Calculations on Ba3WS6 [Fm-3m] with PBE yield an atomic volume of 29.3 Å3/atom.

Calculations on O1 Se1 Zn2 [P-6m2] (under an applied pressure of 6 GPa) with PET-OMat-S (machine-learned potential) yield an atomic volume of 17.1 Å3/atom.

With LAK, we obtain for cubic CaZrO3 [Pm-3m] an atomic volume of 14.2 Å3/atom. Experiment gives CaZrO3 (Pm-3m) a volume of 12.99 Å³/atom (diffraction).

With LDA, we obtain for Pt2 S1 Se3 [Pm] (Pm chemical order, 33% hetero-pairs) an atomic volume of 19.1 Å3/atom.

With LDA, we obtain for ε-GaTe [P-6m2] an atomic volume of 28.7 Å3/atom. In the lab, GaTe (C2/m) shows a volume of 29.94 Å³/atom (diffraction).

With GFN1-xTB (tight binding), we obtain for Al3 As1 Ga1 P3 [R3m] (ε_[0001] = +1%, uniaxial) an atomic volume of 21.8 Å3/atom.

Calculations on Mo3 Ta1 [P4/mmm] with PBE yield an atomic volume of 16.3 Å3/atom.

Calculations on Hf2 N8 Ti3 Zr3 [P2/m] ((001) biaxial strain, ε = -3%) with SevenNet-l3i5 (machine-learned potential) yield an atomic volume of 10.7 Å3/atom.

With LDA, we obtain for Au1 Se2 Tl1 [I-4m2] an atomic volume of 23.6 Å3/atom.

Calculations on VCoB2 [I-4m2] with r2SCAN yield an atomic volume of 8.3 Å3/atom.

Calculations on Ge2 Hf1 O6 Ti1 [Pmm2] with PBE yield an atomic volume of 13.5 Å3/atom.

Calculations on pyrochlore Sn2Ta2O7 with MACE-MPA-0 (machine-learned potential) yield an atomic volume of 14.0 Å3/atom. Experiment gives it a volume of 13.08 Å³/atom (diffraction).